{"formula": "ordered Na₂Se₂.₅S₀.₅", "sg": "No. 8", "xc": "DFT-LDA", "computed electronic band gap [eV]": 0.4}
{"formula": "ordered HfS₀.₇₅Te₁.₂₅", "case": "freestanding sheet", "xc": "HSE", "remark": "doubtful: the step to a band edge, which was taken from another method's bands, may not hold here", "computed electronic band gap [eV]": 0.0}
{"formula": "Bi₃SbTe₆", "sg": "No. 8", "case": "freestanding sheet, 1 ML", "xc": "HSE06@PBE", "computed electronic band gap [eV]": 1.3}
{"formula": "Ga5P4Sb", "sg": "Imm2", "case": "(100) surface, 6.0 Å film", "xc": "HSE06@PBE", "computed electronic band gap [eV]": 1.0}
{"formula": "Hf4AuZn", "sg": "C2/m", "xc": "GGA-PBEsol", "computed electronic band gap [eV]": 0.0}
{"formula": "delta-AuSn", "xc": "rev-vdW-DF2", "computed electronic band gap [eV]": 0.0, "experiment": "band gap = 0 eV (B8_1, a metal, no gap)"}
{"formula": "CaWO₄ (calcium tungstate)", "sg": "No. 88", "case": "(001) surface plane, d_slab = 5.8 Å", "xc": "HSE06@PBE", "computed electronic band gap [eV]": 6.1}
{"formula": "ordered Ge₀.₅Si₀.₅O₂(001)", "sg": "No. 4", "case": "d_slab = 21.4 Å", "xc": "optB88-vdW", "computed electronic band gap [eV]": 2.5}
{"formula": "Sc₄Ti₃O₁₂", "sg": "No. 148", "xc": "GGA-PBE", "computed electronic band gap [eV]": 2.6}
{"formula": "orthorhombic tridymite (silica)", "sg": "No. 20", "case": "(110) surface plane, d_slab = 13.2 Å", "xc": "PBEsol+D3", "computed electronic band gap [eV]": 1.6, "experiment": "bulk SiO2 (quartz, P3121): band gap = 9.0 eV (approximate)"}
{"formula": "RuCoSi₂", "case": "film, in (100) orientation,, around 9 angstroms thick, outermost ruthenium swapped out for iridium", "xc": "GGA-PBE", "computed electronic band gap [eV]": 0.0}
{"formula": "AgP₂BiSe₆", "sg": "No. 148", "case": "freestanding sheet, 2-layer", "xc": "DFT-LDA", "computed electronic band gap [eV]": 1.3, "experiment": "AgP2BiSe6 (R-3): band gap = 1.6 eV (an indirect gap, at 20 K, by optical transmission, on a thin flake)"}
{"formula": "GaAl3O6", "sg": "R-3", "xc": "PBE+D3(BJ)", "computed electronic band gap [eV]": 4.7, "experiment": "GaAl3O6 (alloy, R-3c): band gap = 7.88 eV (film, XPS energy-loss onset)"}
{"formula": "ordered GaSb₀.₇₅P₀.₂₅", "sg": "No. 215", "xc": "DFT-LDA", "computed electronic band gap [eV]": 0.0}
{"formula": "GeO₂ (germanium dioxide)", "sg": "No. 20", "xc": "HSE06@PBE", "computed electronic band gap [eV]": 5.3, "experiment": "GeO2 (amorphous): optical gap = 5.63 eV"}
{"formula": "ordered PbSe₀.₅Te₀.₅", "sg": "No. 166", "xc": "HSE", "computed electronic band gap [eV]": 0.9, "experiment": "PbSe0.5Te0.5 (alloy, Fm-3m): band gap = 0.3 eV (300 K, optical gap)"}